First-principles data

At the MACE-MPA-0 (machine-learned potential) level, SrMg6Zn4 (space group P-6m2) shows a heat of formation of -0.13 eV per atom.

At the DFT (r2SCAN) level, HfNbN (space group P4/nmm) shows a mean density of states in a window of roughly ±0.2 eV centred on EF of 0.452 states/eV per atom, a shear modulus (VRH average) of 120.4 GPa, a Hill Young's modulus EH of 305.6 GPa, an elastic constant C11 of 359.7 GPa, an elastic constant C12 of 125.0 GPa and an elastic constant C13 of 153.4 GPa.

According to hybrid DFT (HSE06), MoPd4 (space group R-3m) has a volume per atom of 14.9 Å³/atom.

At the DFT (r2SCAN) level, GeSc2S4 (space group Cmme) (remark: doubtful: the cell's symmetry or starting geometry may have kept it from a lower structure) shows a theoretical electronic band gap of 0.50 eV.

At the DFT (r2SCAN) level, CsNiO2 (space group Cmcm) (ISPIN = 1) shows a relative energy E_rel (FM-initialized state taken as zero) of 167.2 meV per Ni atom.

At the r²SCAN+rVV10 level, CdSc2HfO6 (space group P-6m2) (remark: doubtful: it includes the strain energy of another functional's geometry) shows a heat of formation of -3.05 eV per atom.

According to PBE0-1/3, K2ScTlCl6 (space group R3) (ordering with R3 symmetry, 20% of pairs unlike) has a theoretical electronic band gap of 6.47 eV.

According to DFT (r2SCAN), TaNbN2 (space group Imm2) has a heat of formation of -1.37 eV per atom.

According to rev-vdW-DF2, LiYO2 (space group P4/nmm) has a volume per atom of 12.4 Å³/atom. As measured, LiYO2 (P21/c) has a volume of 12.87 Å³/atom (diffraction).

At the mBEEF level, SrGe2I6 (space group C2/m) (under biaxial strain of -1% in the (001) plane) shows an electron effective mass of 0.52 m_0.

According to MACE-MPA-0 (machine-learned potential), BaPbTi2O6 (space group Cm) has a volume per atom of 13.3 Å³/atom.

At the DFT (PBEsol) level, Sc2Hf2Pd9Pt3 (space group Cm) shows a mean density of states in a window of roughly ±0.4 eV centred on EF of 0.484 states/eV per atom and a ΔE relative to the I4/mmm configuration of 1.560 meV atom⁻¹.